cubic perovskite lanthanum orthochromite, in the unit cell of LaVO3 | GGA-PBEsol | maximum spin magnetic moment on a single atom: 2.179 μB [experimental value: unstrained LaCrO3 (Pnma): ordered moment = 2.45 μB (for Cr, 4.2 K)]
full-Heusler Ni2MnSn | SevenNet-l3i5 (machine-learned potential) | ΔE_f: -0.2 eV atom⁻¹ [experimental value: formation enthalpy = -119 kJ/mol (give or take 0.03, by high-temperature direct reaction calorimetry)]
TaNbSe8 [P422] | GGA-PBE | frequency of the lowest Γ-point optical mode (negative values denote imaginary frequencies): 88.14 cm-1
Cu [Fm-3m], at 6 GPa | GFN1-xTB (tight binding) | cell volume per atom: 13 Å3/atom [experimental value: Cu (Fm-3m) at ambient pressure: volume = 11.50 Å³/atom (diffraction)]
orthorhombic In3GaTe2Se2 [F222, no. 22], [001] axis strained uniaxially by -1% | GGA-PBEsol | calculated E_g: 0.0 eV
W2Se3S, 2D slab | HSE06@PBE (remark: doubtful) | conduction band minimum below the vacuum level: 3.0 eV
rhombohedral Pd3Au3In2 [R-3m, no. 166] | rev-vdW-DF2 | average DOS within approximately ±0.2 eV of the Fermi level: 0.371 states/eV per atom
HfSeTe, 2D slab, ε_biax = +2.4% in plane | HSE03 | calculated lowest direct band-gap energy E_dir: 1.287 eV
monoclinic YScTi2O7 [C2, no. 5], [100] axis strained uniaxially by -1% | GGA-PBEsol (remark: doubtful) | m_h* (harmonic average over directions): 1.570 m_e
trigonal Cd2HgSeTe2 [P3m1, no. 156] | SevenNet-0 (machine-learned potential) | cell volume per atom: 34 Å3/atom
stannite Cu2HgSiTe4 | r2SCAN+D3(BJ) (remark: doubtful: it includes the strain energy of another functional's geometry) | ΔE_f: -0.1 eV atom⁻¹
α-arsenic, 2 GPa, relaxed from C2/m | PBE+D3(BJ) | calculated E_g: 0.0 eV [experimental value: As (grey amorphous) at ambient pressure: band gap = 1.2 eV (300 K)]
rhombohedral InGaAl2O6 [R3, no. 146], [11-20] axis strained uniaxially by +1.5% | GGA-PBE | calculated E_g: 2.8 eV
β-germanium(II) telluride | GGA-PBEsol | a: 5.892 angstrom | mass per unit volume: 6.501 g/cm3 | mean nearest-neighbor separation: 2.946 angstrom [experimental value: a = 6.012 Å (β, cubic), density = 6.14 g/cm³ (halite)]
orthorhombic Pb8SSe7 [Pmmm, no. 47] | LDA (remark: without LO-TO splitting) | highest Γ-point phonon frequency: 186 cm-1
rhombohedral SnSiGe2 [R3m, no. 160], biaxial ε_∥ = +1%, (0001) plane | GGA-PBE | a: 4.217 angstrom | c: 20.45 angstrom | mass per unit volume: 4.619 g/cm3 | mean nearest-neighbor separation: 2.503 angstrom | shortest center-to-vertex distance in the Si coordination polyhedron: 2.424 angstrom | maximum first-shell Si–neighbour separation r_max: 2.541 angstrom
tetragonal NaGaSeTe [P4/mmm, no. 123], in the unit cell of CuGaSeTe | vdW-DF-C09 | average DOS within approximately ±0.2 eV of the Fermi level: 0.539 states/eV per atom | average band velocity magnitude at E_F: 3.926 10⁵ m/s
tetragonal Y2ScInN4 [I4/mmm, no. 139], biaxial ε_∥ = -1%, (110) plane | PET-OMAD-S+D3(BJ) (machine-learned potential) | strain energy: 3.038 meV/atom | mean in-plane normal stress in the tension-positive convention: -3.783 GPa
rhombohedral Y4IrCuZn2 [R-3m, no. 166] | r²SCAN | cell volume per atom: 21 Å3/atom
SrPb2Zr2Nb2O12 [R-3m], on the lattice of Ba2SrZr2Nb2O12 | HSE06@PBE | calculated E_g: 4.1 eV
monoclinic In6PAs4Sb [Pm, no. 6], biaxial ε_∥ = +2%, (001) plane | r²SCAN | cell volume per atom: 30 Å3/atom
monoclinic ZrTiSi2 [P2/m, no. 10], in the unit cell of ZrTiGe2 | GGA-PBEsol | mean nearest-neighbor separation: 2.647 angstrom | mean bond length between the Si site and its 12 nearest neighbours: 2.926 angstrom
MnN [I-4m2] | WC | net magnetization: 0.0 Bohr magnetons per atom
rhombohedral Ti5C2N3 [R-3m, no. 166], biaxial ε_∥ = -1%, (0001) plane | GFN1-xTB (tight binding) | strain energy: 2.326 meV/atom | mean in-plane normal stress in the tension-positive convention: -4.544 GPa